First-principles data

- MnPdN (manganese palladium nitride) (P4/mmm): DFT (r2SCAN) volume 11.4 Å³ per atom
- CdBe$_4$Te$_5$ (cadmium beryllium telluride) (I-4): DFT (r2SCAN) volume 24.8 Å³ per atom
- Sc$_4$Fe$_2$AlSi$_3$ (scandium iron aluminum silicide) (P2$_1$/m): DFT (r2SCAN) volume 17.0 Å³ per atom
- MgNi$_2$O$_4$ (magnesium nickel oxide) (I4$_1$/amd): DFT (r2SCAN) volume 9.9 Å³ per atom
- CoTeO$_4$ (P-42$_1$m): r2SCAN+rVV10 volume 11.0 Å³ per atom
- LuHfNbO$_6$ (lutetium hafnium niobium oxide) (P312): DFT (r2SCAN) volume 12.8 Å³ per atom
- LuCu$_2$ScS$_4$ (lutetium copper scandium sulfide) (Pmc2$_1$): DFT (r2SCAN) volume 18.8 Å³ per atom
- titanium dioxide (TiO$_2$) (I4/m): DFT-PBE volume 12.2 Å³ per atom; vs experiment: TiO2 (P42/mnm): volume = 10.41 Å³/atom (diffraction)